First-principles data

compound; space group; case; functional; cell volume per atom [Å3/atom]; lab value
HfTi3Si2; P-3m1; -; PBEsol; 15.5; -
monoclinic Sn₃SiGe₄; Cm, No. 8; at 0.5 GPa; r2SCAN; 26.8; -
cubic Be₄Se₃O; P4̄3m, No. 215; -1% [110] uniaxial strain; LDA; 13.4; -
orthorhombic lanthanum tungsten nitride; Pmc2₁, No. 26; -; HSE06; 12.9; -
ZnTe; F-43m; +1.6% uniaxial strain along [111]; LDA; 27.9; unstrained ZnTe (F-43m): volume 28.22 Å³/atom (diffraction)
VNi5; C2/m; +1.5% uniaxial strain along [001]; r2SCAN; 10.8; -
trigonal Zn₂SeTe; P3m1, No. 156; at 0.5 GPa; PBEsol; 24.9; -
trigonal palladium nickel silicide (Pd₂NiSi₆); P3̄m1, No. 164; -; mBEEF; 14.8; -
tetragonal cesium potassium gold chloride (Cs₃KAuCl₃); P4/mmm, No. 123; -; r2SCAN; 41.9; -
monoclinic intermetallic TaW₂Ru; Pm, No. 6; -; r²SCAN+SOC; 15.8; -
orthorhombic cadmium magnesium sulfide (Cd₃MgS₄); Amm2, No. 38; -; PBEsol; 24.1; -
tetragonal zinc cadmium selenide (ZnCd₄Se₅); I4̄, No. 82; -; PET-OMAD-S (machine-learned potential); 26.9; -
tetragonal intermetallic BaSrMg₂; P4/mmm, No. 123; -; r2SCAN; 39.2; -
orthorhombic strontium palladium oxide (Sr₂PdO₃); Immm, No. 71; -; PET-OMat-S (machine-learned potential); 15.5; volume 15.10 Å³/atom (diffraction)
CaSn2Se2S; Amm2; -; mBEEF; 26.4; -
monoclinic CaSbO₂Cl; P2₁/m, No. 11; -2% (001) biaxial strain; PBEsol+D3(BJ); 17.4; -
hexagonal yttrium oxide; P3̄m1, No. 164; -; PBEsol; 13.2; Y2O3 (Ia-3): volume 14.87 Å³/atom (diffraction)
B2 PdCu; -; -0.5% (111) biaxial strain; MEAM (force field); 12.6; unstrained PdCu (Pm-3m): volume 13.34 Å³/atom (diffraction)
TiRu2Sb; P4/mmm; -; PET-MAD-S 1.6 (machine-learned potential); 15.5; -
CaMgAsCl; R-3m; -; HSE06+D3(BJ); 23.4; -
tetragonal intermetallic HfNi₆Ga; P4/mmm, No. 123; -; PET-OMat-S (machine-learned potential); 12.1; -
cubic intermetallic TiCu₂Ga; Fm3̄m, No. 225; -; r2SCAN; 13.2; -
trigonal dimolybdenum carbide; P3̄1m, No. 162; -; TM; 12.4; -
cubic intermetallic NbAl; P2₁3, No. 198; -; PBEsol; 17.0; -
trigonal AlSiCN; P3m1, No. 156; -1.5% (112̄0) biaxial strain; PET-OMAD-S+D3(BJ) (machine-learned potential); 10.0; -
orthorhombic GaAl₃P₃N; Amm2, No. 38; -; GFN1-xTB (tight binding); 19.5; -
orthorhombic intermetallic Ta₃Nb₃Cd₃Ag; Amm2, No. 38; -; r²SCAN+SOC; 18.7; -
tetragonal hafnium titanium niobium nitride (HfTi₄NbN₆); P4/mmm, No. 123; -; r2SCAN; 10.1; -
tetragonal aluminum monoxycarbide; I4̄2d, No. 122; -; LDA; 10.8; -
hexagonal cesium lithium telluride (CsLiTe); P6̄m2, No. 187; -; r2SCAN; 37.9; -
tetragonal intermetallic V₂NiPd₅; I4/mmm, No. 139; -; SevenNet-l3i5 (machine-learned potential); 14.3; -
La2CuSi3; P-6m2; -; PET-OMat-S (machine-learned potential); 21.4; -